crystal & symmetry & case & theory & remark & result & expt. \\
\hline
LuCrB4 & Cmmm, orthorhombic & - & r²SCAN & - & formation energy -0.68 eV/atom & - \\
C10H4N2S2 & P-1, triclinic & - & r2SCAN+D3(BJ) & - & calculated band gap 1.85 eV & - \\
Sc2C & P-3m1, trigonal & - & r²SCAN & - & volume 18.1 Å³/atom & - \\
ordered AlP0.5As0.5 & Pmn2_1, orthorhombic & - & PBEsol+D3(BJ) & - & hole mass (harmonic mean over directions) 0.366 m_e & - \\
In3ScO6 & R-3, rhombohedral & in the unit cell of Y3ScO6 & PBEsol & - & mean electron effective mass 0.22 m_e & - \\
Pt3NiS8 & R-3m, rhombohedral & +2.4% isotropic strain within the (10-10) plane & HSE06+D3 & - & volume 19.9 Å³/atom & - \\
Y2C3N6 & C2/m & -1% uniaxial strain along [010] & r²SCAN & doubtful & hole mass (harmonic mean over directions) 1.545 m_e & - \\
C26H8Br2F14N2O4 & P-1, triclinic & 2 GPa & rVV10 & doubtful: two programs disagree under rVV10 & mean electron effective mass 2.12 m_e & - \\
CO2 & Pbcn, orthorhombic & 1.5 GPa & vdW-DF2 & doubtful & hole mass (harmonic mean over directions) 2.628 m_e & - \\
CdGa2SiO6 & P-6m2 & - & r2SCAN+D3(BJ) & - & density 5.433 g/cm³; mean distance to the nearest neighbour 1.864 Å; lattice constant a 3.285 Å; lattice constant c 12.29 Å; mean distance from the Cd site to its 3 nearest neighbours 1.897 Å & - \\
Sb2GaP2As & I4mm & - & r²SCAN & - & volume 22.1 Å³/atom & - \\
NiPdAuZn3 & I4/mmm, tetragonal & -0.75% isotropic strain within the (110) plane & PET-OMAD-S (machine-learned potential) & - & energy relative to the unstrained cell 0.937 meV/atom; mean in-plane stress, positive in tension -1.423 GPa & - \\
La2GaTe & R-3m & - & PBEsol & - & longitudinal speed of sound in a polycrystal 3.650 km/s; transverse speed of sound in a polycrystal 1.856 km/s; elastic Debye temperature 196.5 K & - \\
Li3SbO4 & I4/mmm, tetragonal & - & mBEEF & - & volume 9.1 Å³/atom & Li3SbO4 (P2/c): volume 9.49 Å³/atom (293 K, diffraction) \\
Mg2FePN4 & Fmm2 & - & optB86b-vdW & - & net magnetic moment 0.00 μB/atom & - \\
ordered In0.5Al0.5Se & I-42d, tetragonal & 2 GPa & PBEsol & - & calculated band gap 0.74 eV & - \\
In4Al3N2As5 & R3m, rhombohedral & - & PET-MAD-S 1.6 (machine-learned potential) & - & lowest optical phonon at the zone centre (negative if imaginary) -57.39 cm⁻¹ & - \\
Ti3NbN & Pm-3m & on the lattice of Hf3NbN & PET-OMat-S (machine-learned potential) & - & shear modulus (Hill average) 37.33 GPa; Young's modulus (Hill average) 96.67 GPa; elastic constant C11 103.7 GPa; elastic constant C12 65.93 GPa; elastic constant C44 58.77 GPa; Poisson's ratio (Hill average) 0.295 & - \\
Ag2GeSTe2 & Cmc2_1, orthorhombic & +1.6% strain along the [100] axis, no transverse cell relaxation & HSE06 & - & onset of strong absorption (10 per μm) 1.377 eV; reflectance at 589 nm 30.15 %; refractive index at 589 nm 3.020; extinction coefficient at 589 nm 1.065; refractive index at 193 nm 1.856; extinction coefficient at 193 nm 1.812 & - \\
Sr2ScAuO6 & Fm-3m, cubic & - & SevenNet-l3i5 (machine-learned potential) & - & formation energy -2.04 eV/atom & - \\
Sc3S4 & I-43d & - & PBEsol & - & density 3.685 g/cm³; mean distance to the nearest neighbour 2.573 Å; lattice constant a 7.799 Å; mean distance from the Sc site to its 8 nearest neighbours 2.704 Å & - \\
C4H4Cl2 & P-1 & at 1.5 GPa & r2SCAN+D3(BJ) & - & calculated smallest direct gap 2.572 eV & - \\
LiZnCdGaSe4 & I-4, tetragonal & +2.25% isotropic strain within the (110) plane & PET-OMat-S (machine-learned potential) & - & energy relative to the unstrained cell 6.012 meV/atom; mean in-plane stress, positive in tension 1.671 GPa & - \\
ordered MnPt5As0.5P0.5 & I4/mmm, tetragonal & NM calculation & TPSS & doubtful: it includes the strain energy of another functional's geometry & energy relative to the ferromagnetic start 2131 meV per Mn atom & - \\